## HfPd2 in Fmmm
WC results
atomic volume: 16.5 A^3/atom

## Ti4Cu3Hg in I4/mmm
r²SCAN results
atomic volume: 15.1 A^3/atom

## TiSi3C4 in P3m1
DFT-LDA results
atomic volume: 10.8 A^3/atom

## thortveitite-type In2Ge2O7 in C2/m
MACE-MPA-0 (machine-learned potential) results
atomic volume: 13.5 A^3/atom
experiment: volume = 12.73 Å³/atom (300 K, diffraction)

## Cs2ThSnS4 in P2/m
PET-MAD-S 1.6 (machine-learned potential) results
atomic volume: 31.6 A^3/atom

## Ca2NiPtGa in Imm2, 3 GPa
MACE-MPA-0 (machine-learned potential) results
atomic volume: 19.7 A^3/atom

## CsKNa2Se2 in P4mm
PET-OMAD-S+D3(BJ) (machine-learned potential) results
atomic volume: 28.8 A^3/atom

## FrPdH in Cmcm
optB88-vdW results
atomic volume: 27.2 A^3/atom